DFT results

tetragonal LaYV2O8 (space group I-4m2) was studied in DFT (r2SCAN), where its highest zone-centre vibration of the computed cell equals 908.3 cm⁻¹ and its energy of mixing from YVO4 and LaVO4 in the I41/amd structure equals 17.04 meV/atom.
Within vdW-DF-cx, tetragonal Au2Sn (space group P4/nmm) is found to have a density of states within about 0.2 eV of the Fermi level of 0.321 states/eV per atom.
Within DFT (r2SCAN), AlYO3 (space group P21/m) is found to have a mean electron mass of 0.48 m_e.
Within WC, tetragonal BeZnGe2As4 (space group I-4) is found to have a hole mass (harmonic mean over directions) of 0.119 m_e.
tetragonal YInP2O8 (space group I-4m2) was studied in PET-OMAD-S (machine-learned potential), where its volume equals 12 Å³/atom.
Within HSE06+BSE, smithsonite (ZnCO3) (space group R-3c) (biaxial ε∥ = -1%, (11-20) plane) is found to have a binding energy of the lowest direct exciton of 1.574 eV, an energy of the lowest bright exciton of 6.054 eV and a refractive index at 589 nm with excitons of 1.843. When unstrained ZnCO3 (R-3c) is measured, the refractive index is 1.7.
8H-ZnS (space group P63mc) (biaxial ε∥ = -0.8%, (11-20) plane) was studied in DFT (r2SCAN), where its volume equals 19 Å³/atom. Experiment gives unstrained ZnS (8-layer polytype, P63mc) a volume of 19.71 Å³/atom (diffraction).
AuGeAs (space group P3m1) was studied in WC, where its lowest optical phonon at the zone centre (negative if imaginary) equals 111.6 cm⁻¹.
Within MACE-MPA-0+D3(BJ) (machine-learned potential), monoclinic Sc4O4IBr3 (space group Cm) is found to have an energy of formation of -3.0 eV/atom.
cubic RbNaO (space group F-43m) was studied in SevenNet-0 (machine-learned potential) (remark: doubtful: the cell is unstable against strain in DFT), where its elastic constant C11 equals 75.35 GPa, its elastic constant C12 equals 10.02 GPa and its elastic constant C44 equals -26.41 GPa.
Within HISS, Al2Co (space group P4/mmm) is found to have a theoretical band gap of 0.0 eV.
Within DFT (r2SCAN), orthorhombic BeCdSSe (space group Pmm2) is found to have a mean electron mass of 0.21 m_e.
Within r²SCAN-L, trigonal Ba3In3Ge2SbO14 (space group P321) is found to have a mean electron mass of 0.37 m_e.
Within r²SCAN+D3(BJ)-ATM, MgZn5GeO8 (space group Immm) is found to have a static permittivity of 15.
orthorhombic ordered Zr0.5Ti0.5N (space group Pmma) was studied in WC (remark: doubtful: it includes the strain energy of another functional's geometry), where its energy of formation equals -1.8 eV/atom.
Within AM05, BaMgO2 (space group P4/nmm) is found to have a static permittivity of 24.